[PBE+D3] ordered Sn0.5Ge0.5O2 (110) surface [#109], 7.0 Å thick film: electron affinity = 6.5 eV
[GGA-PBE] Fe1 S1 Se1 (100) surface [#31], 6.9 Å thick film (remark: doubtful): electron affinity = 4.5 eV
[vdW-DF-C09] A-type Lu2O3 [P-3m1], (0001) surface, 11.4 Å film: electron affinity = 2.9 eV; vs measured: Lu2O3 (Ia-3): electron affinity 2 eV
[GGA-PBE] rock-salt BaS (110) surface, 4.4 Å thick film: electron affinity = 1.4 eV; vs measured: BaS (cubic, Fm-3m): electron affinity 0.84 eV (800 K)
[LAK] ordered Cd0.8Hg0.2S (100) surface [#119], 6.3 Å thick film: electron affinity = 4.3 eV
[HSE06@PBE] alpha-Al2O3 (10-11) surface, 6.0 Å thick film: electron affinity = 2.8 eV; vs measured: Al2O3 (phase not stated): electron affinity 1.92 eV
[GGA-PBE] orthorhombic GeSe, 2D sheet, 2-layer: electron affinity = 3.5 eV; vs measured: GeSe (Pnma): electron affinity 4.27 eV (ionisation energy less the band gap)
[RPBE+D3] As2 Se3 [#12], 2D sheet, 3-layer: electron affinity = 4.3 eV
[LDA] claudetite (As2O3) [#14], 2D sheet, 2-layer: electron affinity = 2.4 eV
[rev-vdW-DF2] 1T-SnSSe, 2D sheet, 2-layer (remark: doubtful): electron affinity = 5.8 eV
[optB88-vdW] ordered W0.5Mo0.5Se2 [#59], 2D sheet, 2-layer: electron affinity = 4.0 eV
[LDA] B1 Ga1 P2 (11-20) surface [#156], 7.0 Å thick film: electron affinity = 4.5 eV
[PBE+D3] CsGaS2-mC16 (001) surface [#15], 11.0 Å thick film: electron affinity = 2.5 eV
[GGA-PBE] Ge3 Se1 Sn2 Te4 (010) surface [#8], 6.3 Å thick film (remark: doubtful: the k-mesh, or the interpolation on it, may be too coarse): electron affinity = 4.1 eV
[GGA-PBEsol] La1 O3 Y1 (11-20) surface [#156], 7.6 Å thick film: electron affinity = 1.3 eV
[GGA-PBEsol] Al1 B1 N2 (11-20) surface [#156], 10.0 Å thick film: electron affinity = 2.5 eV
[r²SCAN] S1 Se1 W1 [#160], 2D sheet, 4-layer (remark: doubtful): electron affinity = 5.7 eV
[r²SCAN] diamond-cubic Ge (001) surface [#227], d_slab = 5.8 Å, hydrogen termination: electron affinity = 3.0 eV
[GGA-PBE] Ge1 Te4 Zr1 (110) surface [#36], 11.5 Å thick film: electron affinity = 4.2 eV
[GGA-PBEsol] ordered KCl0.5Br0.5 (11-20) surface [#166], 4.5 Å thick film: electron affinity = 1.5 eV
[optB88-vdW] rhombohedral GeTe (11-20) surface, 10.4 Å thick film: electron affinity = 4.2 eV; vs measured: GeTe (R3m): electron affinity 4.2 eV (2e+20 carriers per cm³, from Al-Al2O3-GeTe junction, tunnelling)
[rSCAN] ordered Hf0.5Zr0.5Se2 [#12], 2D sheet, 2-layer: electron affinity = 5.2 eV
[r²SCAN] zinc-blende AlAs (110) surface [#216], 8.1 Å thick film: electron affinity = 4.2 eV; vs measured: AlAs (zincblende, F-43m): electron affinity 3.5 eV (298 K)
[GGA-PBEsol] Ca2 H6 Os1 (111) surface [#225], 8.3 Å thick film: electron affinity = 1.2 eV